AuAg9Bi2 in Cmmm; DFT-r2SCAN; DOS near E_F (about ±0.4 eV): 0.286 states/eV per atom
ordered Zr0.5Ti0.5Si in Pmn2_1; DFT-PBEsol; cell volume per atom: 16 Å^3/atom
SrTiO3 in R3m; DFT-PBE; cell volume per atom: 12 Å^3/atom [experiment: SrTiO3 (Pm-3m): volume = 11.85 Å³/atom (diffraction)]
ordered Ta1.5Nb1.5S2O2 in Pm; DFT-PBE; cell volume per atom: 17 Å^3/atom